formula  space group  case  experimental value  functional  remark  calculated band gap [eV]
Nb6Mg3Ag  Amm2  at the lattice parameters of Nb6AgHg3  -  HSE06  -  0.0
C10H6Cl2N2S2  P-1  at 1 GPa  -  rVV10  -  2.1
AuPbTeF  P4/nmm  -  -  RS-DDH  -  0.7
FeRh4ZnCd2  P4/mmm  -  -  HSE06  not the ground state  0.0
C5H4Br2OS2  C2/c  -  -  DSH  -  4.8
Ti3WCu3  R3m  -  -  r²SCAN  -  0.0
VMn2  Fd-3m  -  -  HSE06  -  0.0
Mg2InSbO6  R3  +2% uniaxial strain parallel to [0001]  -  PBEsol  -  2.2
Mg3MnO4  Pmmm  (010)-plane biaxial strain: -0.8%  -  r²SCAN  -  2.5
CrPt4Ni3  I4/mmm  -  -  HSE06  -  0.0
IrGe  Pnma  -  band gap 0 eV (B13, MnP type, a metal, no gap)  HSE12  -  0.0
fcc argon  Fm-3m  -  band gap 14.16 eV (limit of the j=3/2 exciton series)  HSE06+D3  -  10.2